Calculated properties

Calculations on tetragonal calcium fluoride (CaF2) (P4/mmm, #123) with PW91 yield an energy per atom referenced to the Pnma structure of 188.3 meV atom⁻¹.
Calculations on cubic strontium zirconate with PET-OMat-S (machine-learned potential) yield a volume of 14.5 Å3/atom. Experimentally, SrZrO3 (Pnma) has a volume of 13.79 Å³/atom (diffraction).
With MACE-MPA-0 (machine-learned potential), we obtain for wurtzite zinc selenide (uniaxial [0001] strain of +1.6%) a total energy per atom referenced to zero strain of 1.785 meV atom⁻¹ and an axial stress under uniaxial loading (tensile positive) of 1.496 GPa.
With PBE, we obtain for tetragonal Li2HCl (P4/mbm, #127) a calculated minimum direct band gap of 3.090 eV.